DFT results

Task: estimate the r²SCAN result for the (0001) surface of Sc2N (R-3m).
Answer: work function Φ 4.30 eV

Q: What does r²SCAN give for Ta$_2$BaO$_6$ (#162)?
A: The ρ is 7.02 g/cc, the energy above the lowest-energy combination of other phases is 17 meV/atom and the cohesive energy of the solid is 7.15 eV per atom.
In experiments on Ta2BaO6 (hexagonal, P6/mmm), the density is 7.65 g/cm³ (experimental density).

Q: What does HSE give for GaSbO$_4$ (#65)?
A: The computed energy band gap is 3.05 eV.

Q: What does r²SCAN give for Fe7Al12 (P-1)?
A: The shear modulus G is 74 GPa and the E-modulus is 186 GPa.

Task: estimate the Boltzmann equation in PET-MAD, on a structure that the potential relaxed and DFT didn't result for Hg4BeSe5 (I-4) (temperature: 300).
Answer: mean ratio of phonon linewidth to phonon frequency at 300 K from the Boltzmann equation with MLIP force constants 9.50 %

Q: What does G0W0 with spin-orbit coupling give for wurtzite InP?
A: The computed energy band gap is 1.44 eV.
In experiments on InP (P63mc), the band gap is 1.42 eV (nanostructure, 300 K, photoluminescence).

Task: estimate the r2SCAN+rVV10 result for Pb$_2$HgSb$_2$ (#139).
Answer: ρ 8.17 g/cc, energy above the lowest-energy combination of other phases 127 meV/atom, cohesive energy of the solid 2.41 eV per atom and total density of states (TDOS) at E$_F$ 0.12 per eV per atom

Q: What does G0W0 from r2SCAN give for HfAs$_2$ (#62)?
A: The G0W0/r2SCAN relative band narrowing at E$_F$ is -6 %, the width of the occupied bands in r²SCAN-based single-shot GW is 7.25 eV and the quasiparticle renormalization factor Z at E$_F$ from G₀W₀ on top of r²SCAN is 0.746.

Q: What does r²SCAN give for the Ir$_3$Re(30-31) surface (#194)?
A: The surface energy γ is 3.01 J/m^2.

Task: estimate the r²SCAN result for the AlFeMn(10-13) surface (#194) (remark: perhaps lowered by a distortion).
Answer: surface energy γ 1.94 J/m^2

Q: What does Boltzmann equation in r2SCAN give for RbLaS2 (R-3m)?
A: The relative coherence contribution to the lattice thermal conductivity at 300 K (BTE, r2SCAN) is 2.29 %, the κ$_L$ anisotropy (max/min) at 300 K from the r²SCAN phonon BTE is 1.81, the lowest directional κ$_L$ at 300 K (r2SCAN) is 2.01 W m⁻¹ K⁻¹, the mean relative phonon linewidth at 300 K (BTE, r2SCAN) is 2.27 % and the lattice thermal conductivity (κ$_{xx}$ + κ$_{yy}$ + κ$_{zz}$)/3 at 300 K (r2SCAN, BTE) is 3.09 W m⁻¹ K⁻¹.

Task: estimate the phonons alone in r2SCAN, at 300 K result for cubic ZrC.
Answer: mean free path of conduction electrons at 300 K with the r2SCAN meta-GGA 21.1 nm

Task: estimate the the bands' velocities (r2SCAN, with PBEsol's spin-orbit correction) result for Y$_3$Te$_4$ (#55).
Answer: Drude plasma energy at the r2SCAN level, with any correction for the spin-orbit interaction 2.14 eV

Q: What does HSE give for MgCr2Se4 (Fd-3m)?
A: The computed energy band gap is 1.56 eV.

Q: What does r²SCAN give for Zn$_3$CdTe$_4$ (#121) (temperature: 300)?
A: The c-axis lattice thermal conductivity at 300 K from the Boltzmann transport equation with r2SCAN is 7.39 W m⁻¹ K⁻¹.

Task: estimate the r²SCAN result for SnPb$_2$O$_4$ (#135).
Answer: high-frequency dielectric constant 4.84, lowest Γ-point optical vibrational wavenumber 35 cm⁻¹, wavenumber of the highest vibrational mode at the Brillouin zone center with TO–LO splitting 615 cm⁻¹ and average frequency of the IR-active modes 123 cm⁻¹

Task: estimate the r²SCAN result for Ni$_2$Si (#139).
Answer: shear modulus G 57 GPa and E-modulus 156 GPa
In the lab, Ni2Si (Pnma) shows a Young's modulus of 160.88 GPa.

Task: estimate the r2SCANh result for La2Bi4O9 (C2).
Answer: high-frequency dielectric constant 5.18, lowest Γ-point optical vibrational wavenumber 60 cm⁻¹ and wavenumber of the highest vibrational mode at the Brillouin zone center with TO–LO splitting 618 cm⁻¹

Task: estimate the Boltzmann equation in r2SCAN result for Al$_8$SbAs$_7$ (#216).
Answer: κ$_L$ anisotropy (max/min) at 300 K from the r²SCAN phonon BTE 1.00, worst-direction phonon thermal conductivity k$_{ph}$ at 300 K (Boltzmann transport, r2SCAN) 57.05 W m⁻¹ K⁻¹, mean relative phonon linewidth at 300 K (BTE, r2SCAN) 0.28 % and mean phonon thermal conductivity at 300 K calculated with the r2SCAN functional 57.0 W m⁻¹ K⁻¹

Task: estimate the r2SCAN+rVV10 result for Li5Sr2Al5 (Pmmm).
Answer: shear modulus G 31 GPa and E-modulus 72 GPa

Q: What does GGA-PBEsol give for DyNi2B2 (C2/c)?
A: The electron-phonon resistivity at 300 K along the direction of highest conductivity is 34.18 μΩ-cm, the maximum-to-minimum directional resistivity ratio is 1.99, the ρ$_{ph}$(77 K) from Ziman's resistivity formula is 5.43 μΩ-cm, the temperature coefficient of the phonon-limited resistivity at 300 K is 0.408 % per K, the Drude scattering time τ at 300 K is 9.6 fs and the ħω_p (PBEsol) is 3.46 eV.

Q: What does r²SCAN give for the HfSiSe(001) surface (#129)?
A: The surface energy γ is 0.08 J/m^2.

Task: estimate the HSE06, of the electrons alone, at long wavelengths result for CaGeTe$_2$ (#166).
Answer: birefringence 0.466 and optical refractive index 3.381

Q: What does r²SCAN give for AlNi$_6$Co (#225)?
A: The bulk modulus B is 209 GPa.

Q: What does r2SCAN, from the elastic constants give for La4Ga6O15 (Ima2)?
A: The polycrystalline P-wave velocity V$_P$ is 5.77 km/s, the polycrystalline transverse sound velocity is 2.92 km/s and the Debye temperature θ$_D$ calculated from elastic constants is 407 K.

Q: What does r2SCAN+U give for CoSrF$_5$ (#14)?
A: The V/N is 13.1 Å3/atom.

Q: What does r2SCAN+rVV10 with the gap of HSE06, with independent particles give for BeCd$_3$Te$_4$ (#215) (gap: HSE06, wavelength: 633, pitch: 285, height: 260)?
A: The refractive index n of the film at 633 nm is 2.96 and the film extinction coefficient at 633 nm is 0.00.

Q: What does r²SCAN give for BiTbO$_3$ (#161)?
A: The κ$_L$ along a at 300 K (BTE, r2SCAN) is 3.50 W m⁻¹ K⁻¹, the lattice contribution to the thermal conductivity along b at 300 K (Boltzmann transport, r2SCAN meta-GGA) is 3.50 W m⁻¹ K⁻¹, the c-axis lattice thermal conductivity at 300 K from the Boltzmann transport equation with r2SCAN is 3.20 W m⁻¹ K⁻¹, the r2SCAN BTE mean free path Λ$_{50}$ at 50% thermal conductivity accumulation at 300 K is 28.2 nm, the isotope-pure κ$_{ph}$ at T = 300 K, averaged over directions (BTE, r2SCAN) is 3.40 W m⁻¹ K⁻¹ and the four-phonon scattering fraction for heat-carrying modes at 300 K from the Boltzmann transport equation with r2SCAN is 11.3 %.

Q: What does r2SCAN+rVV10 give for the (211) surface of Ga4Te (I4/m) (remark: perhaps lowered by a distortion)?
A: The surface energy γ is 0.03 J/m^2.

Task: estimate the r2SCAN+rVV10 result for HfNiCl$_6$ (#163).
Answer: shear modulus G 12 GPa and E-modulus 29 GPa

Q: What does r2SCAN+U give for NiP$_2$O$_6$ (#15)?
A: The MFP above which phonons contribute half of κ$_L$ at 300 K from the Boltzmann transport equation with r²SCAN+U is 19.4 nm and the Γ$_{4ph}$/Γ$_{total}$ of heat-carrying phonons at 300 K (r2SCAN+U, BTE) is 23.9 %.

Task: estimate the r2SCAN+rVV10 result for AlIn$_2$Sb$_3$ (#119).
Answer: ρ 5.26 g/cc, energy above the lowest-energy combination of other phases 8 meV/atom and cohesive energy of the solid 3.11 eV per atom